Formula & Symmetry & Case & Theory & Remark & Result & measured \\
\hline
FeNi$_3$ & P6$_3$/mmc, hexagonal & - & r2SCAN meta-GGA & - & area-averaged γ of the equilibrium crystal shape (ECS) 2.40 J/m²; percentage area of the main crystallographic form in the equilibrium habit 37 %; ECS flatness 1.01; Wulff shape elongation 1; sphericity (Wulff construction) 0.95; 5 nm particle formation energy 0.096 eV atom⁻¹ & - \\
ScHBr2 & P63/mmc & - & r2SCAN meta-GGA & - & ρ 4.22 g/cc; formation energy ΔE$_{cp}$ relative to the most competing phases 4 meV atom⁻¹; crystal binding energy relative to isolated atoms 3.77 eV atom⁻¹ & - \\
Yb$_2$HfTa$_2$C$_5$ & R$\bar{3}$m, rhombohedral & interstitial He (He$_\text{i}$) & r2SCAN meta-GGA & - & He–host binding energy for a single guest atom -2.96 eV; relaxation volume Ω$_{rel}$ of an interstitial helium atom 4.7 Å³; total magnetic moment of the cell with one extra He atom relative to the pristine cell 0.05 μ_B & - \\
Ti$_6$BAs$_2$ & P$\bar{6}$2m, hexagonal & - & r2SCAN meta-GGA & - & elastic shear modulus 105 GPa; elastic modulus (E) 257 GPa & - \\
Ga$_3$AlN$_4$ & Pmn2$_1$, orthorhombic & F-for-N substitution (F$_\text{N}$) & r2SCAN, against HSE06's band edges & - & donor transition level below the conduction band minimum 1.06 eV; depth of the deepest F level 1.06 eV & - \\
Be$_2$WMoN$_4$ (010) & Pmn2$_1$, orthorhombic & - & r2SCAN meta-GGA & may be polar & E$_{surf}$ 2.45 J/m² & - \\
ThGeO$_4$ (thorium germanate) & I4$_1$/a, tetragonal & - & r2SCAN meta-GGA & - & net magnetic moment μ 0.00 Bohr magnetons per atom & - \\
Sr$_5$Hf$_2$N$_6$ & C2/m, monoclinic & - & r2SCAN meta-GGA & - & ρ 5.67 g/cc; crystal binding energy relative to isolated atoms 5.09 eV atom⁻¹ & - \\
HfSn$_4$O$_{10}$ (150) & Cmmm, orthorhombic & - & r2SCAN meta-GGA & - & E$_{surf}$ 1.47 J/m² & - \\
orthorhombic SRO & - & neutral O-site vacancy (V$_\text{O}$), oxygen-rich environment & r2SCAN meta-GGA & - & E$_{form}$ 3.99 eV & - \\
triclinic ZnB6N6 & P-1 & - & r2SCAN meta-GGA & - & atomic volume 12.5 A^3/atom & - \\
Tm2RhGe2 & C2/m & - & r2SCAN meta-GGA & - & atomic volume 19.7 A^3/atom & - \\
Tl$_3$Ni$_6$S$_8$ & Amm2, orthorhombic & - & r2SCAN meta-GGA & - & net magnetic moment μ 0.00 Bohr magnetons per atom & - \\
SnSi$_7$ & Cmcm, orthorhombic & - & r2SCAN+rVV10 & - & ΔE$_f$ 0.07 eV atom⁻¹ & - \\
SrLaAlTiO6 & F-43m & - & a fit to the RPA's screening (on r2SCAN's bands) & - & inverse screening radius 1.48 Å⁻¹ & - \\
α-manganese arsenide & P6$_3$/mmc, hexagonal & - & r2SCAN meta-GGA & - & ΔE$_f$ -0.45 eV atom⁻¹ & formation enthalpy = -56.91 kJ/mol (powder) \\
RbHf7Zr2N10 & R-3m & - & r2SCAN meta-GGA & - & ΔE$_f$ -1.81 eV atom⁻¹ & - \\
Be$_4$HgPo$_4$Te & I$\bar{4}$, tetragonal & - & r2SCAN meta-GGA & - & atomic volume 26.9 A^3/atom & - \\
Ni$_2$AuHg$_2$ZnGa & I4mm, tetragonal & - & r2SCAN meta-GGA & - & atomic volume 15.6 A^3/atom & - \\
Zr6CuAu2 & Fmmm & - & DFT (PBEsol) & - & ρ 9.28 g/cc; formation energy ΔE$_{cp}$ relative to the most competing phases 46 meV atom⁻¹; DOS at the Fermi level 0.58 per eV per atom & - \\
Ca$_2$CoMnSi$_2$O$_{10}$ & P$\bar{1}$, triclinic & - & r2SCAN meta-GGA & - & atomic volume 10.8 A^3/atom & - \\
GdWO$_4$Cl & C2/m, monoclinic & - & r2SCAN meta-GGA & the magnetic order is undecided & net magnetic moment μ 0.00 Bohr magnetons per atom & - \\
TiTaFeCoAs2 & Pmm2 & (130) surface, no spin & r2SCAN meta-GGA & - & E$_{surf}$ 2.55 J/m² & - \\
Ta6AlBi & P4mm & - & DFT (PBEsol) & - & atomic volume 19.2 A^3/atom & - \\